Calculated properties

At the PET-OMat-S (machine-learned potential) level, WP2 in C2/m (-1.5% biaxial strain in the (100) plane) shows a V/N of 14.6 Å³/atom. In experiments on unstrained WP2 (C2/m), the volume is 14.60 Å³/atom (diffraction).

According to r2SCAN, InGa4Sb5 in I-4m2, tetragonal has a V/N of 30.1 Å³/atom.

At the mBEEF level, Pb5S2Se3 in I4/mmm (+3% biaxial strain in the (001) plane) shows a V/N of 29.9 Å³/atom.

According to WC, delafossite YCuO2 in R-3m, rhombohedral (-2% biaxial strain in the (11-20) plane) has a V/N of 14.8 Å³/atom.

According to HSEsol+SOC, Cs2GeP2 in Ibam, orthorhombic (-3.6% biaxial strain in the (100) plane) has a V/N of 31.8 Å³/atom.

According to r2SCAN, AlBAs2 in P-4m2 (+0.8% uniaxial strain along [001]) has a V/N of 18.2 Å³/atom.

According to PBEsol, marcasite CoS2 has a V/N of 13.6 Å³/atom. As measured, CoS2 (Pa-3) has a volume of 14.16 Å³/atom (295 K, diffraction).

At the r2SCAN level, AlIn3Sb2Bi2 in Fmm2, orthorhombic shows a V/N of 35.2 Å³/atom.